First-principles data

YIn2N3 (Immm, No. 71), (010) facet, 9.6-Å-thick slab by PBE0@PBE => ionization potential 4.99 eV
thortveitite-type In2Si2O7, V_Si⁰, 33-site supercell, all Δμ = 0 relative to the elemental phases by SevenNet-l3i5+D3(BJ) (machine-learned potential) => formation energy 15.00 eV
1T-GeI2 by rev-vdW-DF2 => lattice constant a 4.236 Å, lattice constant c 6.870 Å, density 5.078 g/cm³, mean distance to the nearest neighbour 3.014 Å, mean spacing of the layers 6.870 Å [expt.: a = 4.249 Å (CdI2 type)]
MoVS2Se2 (P3m1, No. 156), S_Se⁰ (next to 3 Mo), 24-atom supercell by DFT-LDA => density of states within about 0.4 eV of the Fermi level 0.412 states/eV per atom, spin polarisation near the Fermi level -1.70 %, net spin moment of the cell 0.347 μB, largest spin moment on one atom 0.082 μB
TiVGe2Si2 (F222, No. 22), (110) facet, 8.4-Å-thick slab by GGA-PBE => work function 4.10 eV
ScGaMgO4 (R3m), (11-20) surface, 8.3 Å film by GGA-PBEsol (remark: doubtful: it includes the strain energy of another functional's geometry) => surface energy 1.33 J/m2
CoPtSi2 (Pmc21, No. 26) by GGA-PBEsol => lattice constant a 3.374 Å, lattice constant b 5.906 Å, lattice constant c 5.275 Å, density 9.803 g/cm³, mean distance to the nearest neighbour 2.296 Å, shortest distance between two atoms 2.265 Å
L12 AlFe3 (Pm-3m, No. 221), (111) facet, 4.2-Å-thick slab by r²SCAN+rVV10 (remark: doubtful: it includes the strain energy of another functional's geometry) => surface energy 2.38 J/m2
InGa2SbAs2 (P3m1), (11-20) surface, 8.6 Å film by DFT-LDA => electron affinity 4.10 eV
Mo2S3Se (P-6m2, No. 187), Nb_Mo (site 1 of 3), 1-in-12 replacement by GGA-PBEsol (remark: doubtful: it includes the strain energy of another functional's geometry) => substitution energy -0.51 eV
In2GaAl2As5 (Cm, No. 8) by GGA-PBEsol => hole mass (harmonic mean over directions) 0.106 m_e
nickeline (NiAs), Ni_As⁰, 32-atom host supercell, As-rich regime by r²SCAN (remark: doubtful: it includes the strain energy of another functional's geometry) => formation energy 1.84 eV
YInN2 (I41/amd), (001) surface, 11.6 Å film by WC => ionization potential 3.64 eV
Ge3Si (P63mc, No. 186), (10-10) facet, 10.3 Å thick hydrogen-passivated film by GGA-PBE => ionization potential 4.43 eV
α-MoSi2 by GGA-PBEsol => volume 13.3 Å³/atom [expt.: volume = 13.42 Å³/atom (diffraction)]
chalcopyrite MgSiP2 (I-42d, No. 122) by GGA-PBEsol => formation energy -0.42 eV/atom